First-principles data

Compound, Space group, System, Theory, Remark, CBM effective mass [m0], observed
LiGeTaO5, C2/c, -, GGA-PBE, -, 1.02, -
4H-ZnS, P63mc, +1.5% (0001) biaxial strain, GGA-PBEsol, -, 0.17, unstrained ZnS (F-43m): electron mass = 0.2 m_e (infrared cyclotron resonance in pulsed fields)
ScGaZnO4, R3m, same cell size and shape as InGaZnO4, GGA-PBEsol, -, 0.32, -
Li2ZrWO6, R3, "ε_biax = -1.5% in the (0001) plane, all other strains zero", GGA-PBEsol, doubtful: the result may have an error that comes from the set-up or the analysis, 1.20, -
ordered AlSe0.5S0.5, P3m1, "ε_biax = +4.5% in the (0001) plane, all other strains zero", PBE+D3(BJ), -, 0.50, -
YAlO3, R32, -, DFT-LDA, -, 0.46, -
ScInO3, R3c, -0.75% (10-10) biaxial strain, GGA-PBEsol, -, 0.39, -
NbOI2, -, sheet, DFT-LDA, doubtful, 0.28, -
cubic SrTiO3, Pm-3m, +2.4% [110] uniaxial strain, GGA-PBEsol, -, 0.54, "SrTiO3 (Pm-3m): electron mass = 1.8 mₑ (roughly, a density-of-states mass, at light doping, below 9 K, from the electronic specific heat, on Nb-doped single crystals)"
Si5Ge7, C2, -, DFT-LDA, doubtful, 0.17, -
orthorhombic SiSe2, -, -, rev-vdW-DF2, -, 0.58, -
Sb4Se3SI4, Pm, -1% [100] uniaxial strain, PBE+D3(BJ), -, 0.32, -
YAlBN3, P3m1, -, DFT-LDA, -, 0.32, -
In4GaAlP6, Cm, +3% [100] uniaxial strain, r²SCAN, -, 0.12, -
MgZnSSe, P3m1, +3% (0001) biaxial strain, GGA-PBE, -, 0.17, -
ordered InTe0.5Se0.5, R3m, -, r²SCAN+rVV10, -, 0.09, -
Be3Zn3S4Se2, Cm, -0.5% [001] uniaxial strain, GGA-PBE, -, 0.22, -
ScSbO4, I41/amd, -, GGA-PBEsol, -, 0.36, -
ordered CuBr0.5I0.5, Pmc21, -, GFN1-xTB (tight binding), -, 0.23, -
K2AgSbS4, Fddd, -, r²SCAN, -, 0.40, -
MgGaAlO4, Imma, -1.6% [100] uniaxial strain, GGA-PBEsol, -, 0.33, -
anhydrite (CaSO4), Cmcm, -, revPBE, -, 0.55, -
SnCSi2O8, C2, -, r²SCAN, -, 0.65, -
Mo3WS8, Imm2, +1.5% uniaxial strain along [100], GFN1-xTB (tight binding), doubtful: it relaxed to a cell whose proportions differ from the given one's by over 8%, 0.81, -
ordered Zn0.5Hg0.5S, P-4m2, -, GLLB-SC, -, 0.12, -
ordered Sn0.5Si0.5O2, P21, -, GGA-PBEsol, -, 0.53, -
Ba2SnGeTe4, -, sheet, DFT-LDA, -, 0.31, -
SnBr2, Pnma, -, r²SCAN+rVV10, -, 0.74, -
rock-salt AgBr, Fm-3m, -0.5% biaxial strain in the (111) plane, GFN1-xTB (tight binding), -, 0.60, unstrained AgBr (Fm-3m): electron mass = 0.287 m_e
GeC, R-3m, at 6 GPa, GLLB-SC, -, 0.31, -
TiSiO4, P2, -, GGA-PBEsol, doubtful, 5.19, -
GeHf5N8, Pm, -, GGA-PBE, doubtful, 0.45, -